Computed values

Mo₃NbS₆Se₂ (space group Pm) by r2SCAN+rVV10 (remark: doubtful) -> density of states within about 0.4 eV of the Fermi level 0.243 states/eV per atom
barium orthogermanate (space group I4/mmm) by HSE06@PBE -> calculated smallest direct gap 4.012 eV
TaVO₄ (space group Cmc2₁), pressure: 5 GPa by MACE-MPA-0 (machine-learned potential) -> volume 11.6 Å³ per atom
Nb2W2CN (space group P4mm) by PET-OMat-S (machine-learned potential) -> shear modulus (Hill average) 140.1 GPa, Young's modulus (Hill average) 360.6 GPa, elastic constant C11 415.6 GPa, elastic constant C12 198.3 GPa, elastic constant C13 193.3 GPa, elastic constant C33 552.9 GPa
RuCoPtCu (space group P4mm) by DFT-PBEsol -> density 13.86 g/cm³, mean distance to the nearest neighbour 2.548 Å, lattice constant a 2.638 Å, lattice constant c 7.204 Å, mean distance from the Cu site to its 12 nearest neighbours 2.644 Å
TaZrSiGe (space group Pmm2) by DFT-PBE (remark: doubtful: it includes the strain energy of another functional's geometry) -> formation energy -0.32 eV per atom
BiCuTeSe (space group Pmc2₁) by DFT-PBEsol (remark: doubtful) -> density of states within about 0.2 eV of the Fermi level 0.211 states/eV per atom
pyrite palladium diselenide, ε_[111] = -3%, uniaxial by DFT-PBEsol -> lattice constant a 6.140 Å, density 7.595 g/cm³, mean distance to the nearest neighbour 2.487 Å, shortest distance from Pd to its first shell of neighbours 2.542 Å, longest distance from Pd to its first shell of neighbours 2.592 Å, mean transverse strain 1.147 %; vs observed: unstrained PdSe2 (distorted pyrite-type orthorhombic, Pbca): density 6.77 g/cm³
Ti3MoN2 (space group Imm2) by DFT-PBE -> formation energy -1.11 eV per atom
Pt₃SrO₆ (space group Cmmm) by DFT-PBEsol -> density of states within about 0.2 eV of the Fermi level 0.163 states/eV per atom
β-antimony telluride (space group C2/m) by PBE+D3(BJ) -> volume 30.8 Å³ per atom; vs observed: Sb2Te3 (R-3m): volume 31.24 Å³/atom (diffraction)
ordered Hf₀.₅Zr₀.₅PBr, 2D form, cell parameters taken from HfZrP₂Cl₂ by HSE06@PBE -> calculated band gap 2.74 eV
titanium orthosilicate (space group P2) by DFT (r2SCAN) (remark: doubtful: it includes the strain energy of another functional's geometry) -> formation energy -3.11 eV per atom
SnSiO4 (space group C2221) by SevenNet-l3i5+D3(BJ) (machine-learned potential) -> formation energy -2.06 eV per atom
ZrHf₂S₅Te (space group P3m1), under biaxial strain of +1.6% in the (0001) plane by PBE+D3(BJ) -> strain normal to the (0001) plane -0.752 %
Ti4Co5Ni (space group P4/mmm) by DFT-PBEsol -> calculated band gap 0.00 eV
Tl₂MgC₂ (space group P3̄m1) by rev-vdW-DF2 -> lattice constant a 3.673 Å, lattice constant c 7.264 Å, density 8.941 g/cm³, mean distance to the nearest neighbour 2.395 Å
Ga7AlAs8 (space group P3m1) by GFN1-xTB (tight binding) -> volume 23.7 Å³ per atom
Ti₂ZrBa₃Se₉ (space group P4mm), under biaxial strain of +2.4% in the (100) plane by DFT-PBEsol -> lattice constant c 15.59 Å, density 5.451 g/cm³, mean distance to the nearest neighbour 2.680 Å, shortest distance from Zr to its first shell of neighbours 2.527 Å, longest distance from Zr to its first shell of neighbours 2.909 Å, strain normal to the (100) plane -2.634 %
ZrTi3O8 (space group P2/m), +1.5% biaxial strain in the (100) plane by rigid-ion Morse (force field) -> volume 11.2 Å³ per atom
tetragonal tin monoxide, +1.5% equibiaxial strain in (001), other strain components zero by DFT (LDA) -> energy relative to the unstrained cell 4.292 meV/atom, mean in-plane stress, positive in tension 2.836 GPa
CuNaS (space group P4/nmm), under biaxial strain of +1% in the (001) plane by PET-MAD-S 1.6 (machine-learned potential) -> energy relative to the unstrained cell 1.054 meV/atom, mean in-plane stress, positive in tension 0.983 GPa
Mn₆ErSi₃P (space group P6̄m2) by DFT-PBE -> lattice constant a 6.914 Å, lattice constant c 3.526 Å
HfTa2MoC4 (space group R3m) by SCAN (remark: doubtful: it includes the strain energy of another functional's geometry) -> formation energy -0.57 eV per atom
SnTi₂SrO₆ (space group R32) by hybrid DFT (HSE06) -> calculated band gap 2.26 eV
AuLi₃O₃ (space group P4₂/mnm) by DFT-PBE -> volume 10.9 Å³ per atom; vs observed: volume 10.60 Å³/atom (diffraction)
Pt₃Co₃Fe₂ (space group Pmmm), cell parameters taken from Fe₂Co₃Au₃ by DFT-PBE -> magnetic moment 1.55 μB per atom
Cu₂NbZr (space group Pmma) by PET-OMat-S (machine-learned potential) -> bulk modulus 132 GPa
Co₃NiLi₂O₈ (space group R3m), pressure: 3 GPa by DFT-PBE -> volume 9.2 Å³ per atom
CoMnLi₂As₂ (space group P4̄m2), under biaxial strain of -1.2% in the (001) plane by DFT-PBE (remark: doubtful) -> strain normal to the (001) plane 0.952 %
ordered Ba₀.₅Sr₀.₅HfO₃ (space group P4/mmm), -1.5% equibiaxial strain in (001), other strain components zero by PET-OMAD-S (machine-learned potential) -> energy relative to the unstrained cell 8.644 meV/atom, mean in-plane stress, positive in tension -6.852 GPa
Cd₂AsI (space group R3̄m) by DFT-PBEsol -> lattice constant a 4.142 Å, lattice constant c 21.01 Å, density 6.811 g/cm³, mean distance to the nearest neighbour 2.864 Å, shortest distance from I to its first shell of neighbours 3.214 Å, longest distance from I to its first shell of neighbours 3.214 Å